Calculated properties

Crystal, Symmetry, System, Functional, Result, measured
trigonal Fe3Co4Ge2, "P-3m1, #164", -, r²SCAN, second-order elastic constant C13 95.09 GPa; second-order elastic constant C33 375.8 GPa; second-order elastic constant C44 80.42 GPa; max. atomic spin moment ms 3.077 Bohr magnetons; Poisson's ratio (Hill) 0.284; polycrystalline longitudinal elastic wave velocity vl 6.021 km s⁻¹, -
tetragonal Ti2NiPt, "P4mm, #99", -, PBEsol, second-order elastic constant C13 135.5 GPa; second-order elastic constant C33 264.6 GPa; second-order elastic constant C44 79.08 GPa; Poisson's ratio (Hill) 0.350, -
delta′-NbN, -, at 10 GPa, PBEsol, second-order elastic constant C13 216.7 GPa; second-order elastic constant C33 719.9 GPa; second-order elastic constant C44 238.9 GPa; Poisson's ratio (Hill) 0.253; polycrystalline longitudinal elastic wave velocity vl 8.868 km s⁻¹; S-wave velocity of the polycrystalline material 5.098 km s⁻¹, "NbN (hexagonal epsilon-NbN, P63/mmc) at ambient pressure: Poisson's ratio 0.272 (ceramic, 300 K, ultrasonic interferometry), longitudinal speed of sound 8.77 km/s (ceramic, 300 K, ultrasonic interferometry), transverse speed of sound 4.91 km/s (ceramic, 300 K, ultrasonic interferometry)"
Mg2Al2Se3Te2, P-3m1, -, rev-vdW-DF2, second-order elastic constant C13 12.77 GPa; second-order elastic constant C33 50.47 GPa; second-order elastic constant C44 13.07 GPa; Poisson's ratio (Hill) 0.258, -
tetragonal EuPtSn2Si, "I4mm, #107", -, r²SCAN, second-order elastic constant C13 65.54 GPa; second-order elastic constant C33 130.7 GPa; second-order elastic constant C44 37.33 GPa; max. atomic spin moment ms 6.902 Bohr magnetons; Poisson's ratio (Hill) 0.317; polycrystalline longitudinal elastic wave velocity vl 3.800 km s⁻¹, -
tetragonal ZrInSn2, "P4/mmm, #123", -, PBEsol, second-order elastic constant C13 72.54 GPa; second-order elastic constant C33 105.9 GPa; second-order elastic constant C44 47.72 GPa; direction-averaged Drude plasma frequency 6.313 eV; in-plane Drude plasma frequency 6.238 eV; intraband plasma frequency ωp (E ∥ c) 6.460 eV, -
Ag2PtPd, P4/mmm, -, PBEsol, second-order elastic constant C13 146.7 GPa; second-order elastic constant C33 210.6 GPa; second-order elastic constant C44 65.26 GPa; Poisson's ratio (Hill) 0.371; polycrystalline longitudinal elastic wave velocity vl 4.165 km s⁻¹; S-wave velocity of the polycrystalline material 1.886 km s⁻¹, -
Mg2Cd2HgTe5, R3m, -, PBEsol, second-order elastic constant C13 26.62 GPa; second-order elastic constant C33 61.76 GPa; second-order elastic constant C44 11.09 GPa; Poisson's ratio (Hill) 0.351; polycrystalline longitudinal elastic wave velocity vl 3.220 km s⁻¹; S-wave velocity of the polycrystalline material 1.544 km s⁻¹, -
rhombohedral ordered Sc0.5In0.5N, "R3m, #160", -, vdW-DF-cx, second-order elastic constant C13 84.34 GPa; second-order elastic constant C33 213.3 GPa; second-order elastic constant C44 31.32 GPa; Poisson's ratio (Hill) 0.359; polycrystalline longitudinal elastic wave velocity vl 6.066 km s⁻¹; S-wave velocity of the polycrystalline material 2.848 km s⁻¹, -
trigonal BaInSb, "P3m1, #156", -, PBEsol, second-order elastic constant C13 26.30 GPa; second-order elastic constant C33 33.78 GPa; second-order elastic constant C44 27.50 GPa; Poisson's ratio (Hill) 0.298; polycrystalline longitudinal elastic wave velocity vl 3.001 km s⁻¹; S-wave velocity of the polycrystalline material 1.609 km s⁻¹, -
rhombohedral Cs2SeN2, "R-3m, #166", -, PBEsol, second-order elastic constant C13 6.02 GPa; second-order elastic constant C33 39.30 GPa; second-order elastic constant C44 8.62 GPa; Poisson's ratio (Hill) 0.251; polycrystalline longitudinal elastic wave velocity vl 2.546 km s⁻¹; S-wave velocity of the polycrystalline material 1.468 km s⁻¹, -
CuAlTe2, R-3m, -, PBEsol, second-order elastic constant C13 55.05 GPa; second-order elastic constant C33 108.7 GPa; second-order elastic constant C44 33.98 GPa; direction-averaged Drude plasma frequency 4.961 eV; in-plane Drude plasma frequency 4.899 eV; intraband plasma frequency ωp (E ∥ c) 5.082 eV, -
hexagonal CsRbSc2O4, "P-6m2, #187", -, PBEsol, second-order elastic constant C13 37.67 GPa; second-order elastic constant C33 206.6 GPa; second-order elastic constant C44 34.35 GPa; Poisson's ratio (Hill) 0.266; polycrystalline longitudinal elastic wave velocity vl 5.927 km s⁻¹; S-wave velocity of the polycrystalline material 3.348 km s⁻¹, -
rhombohedral NbB2, "R-3m, #166", -, r²SCAN, second-order elastic constant C13 106.2 GPa; second-order elastic constant C33 686.4 GPa; second-order elastic constant C44 179.0 GPa; Poisson's ratio (Hill) 0.235; polycrystalline longitudinal elastic wave velocity vl 8.610 km s⁻¹; S-wave velocity of the polycrystalline material 5.065 km s⁻¹, -
trigonal Sc2O2Se, "P-3m1, #164", -, rVV10, second-order elastic constant C13 83.48 GPa; second-order elastic constant C33 219.6 GPa; second-order elastic constant C44 80.71 GPa; Poisson's ratio (Hill) 0.273; polycrystalline longitudinal elastic wave velocity vl 6.960 km s⁻¹; S-wave velocity of the polycrystalline material 3.890 km s⁻¹, -
rhombohedral ordered Sr0.5Ca0.5S, "R-3m, #166", -, PBEsol, second-order elastic constant C13 37.46 GPa; second-order elastic constant C33 97.33 GPa; second-order elastic constant C44 46.04 GPa; Poisson's ratio (Hill) 0.230; polycrystalline longitudinal elastic wave velocity vl 5.734 km s⁻¹; S-wave velocity of the polycrystalline material 3.394 km s⁻¹, -